At the HISS level, VRuNi (P-6m2) shows an atomic volume of 12 Å³ per atom.
In the lab, Nb3Rh (Pm-3n) shows a volume of 16.73 Å³/atom (diffraction). According to DFT (LDA), Nb3Rh (Fm-3m) has an atomic volume of 16 Å³ per atom.
According to DFT (r2SCAN), the Ta-Ru-Cu compound TaRu$_{2}$Cu (Fm$\bar{3}$m, cubic) has an atomic volume of 14 Å³ per atom.
According to DFT (r2SCAN), L10 CoPd has an atomic volume of 13 Å³ per atom.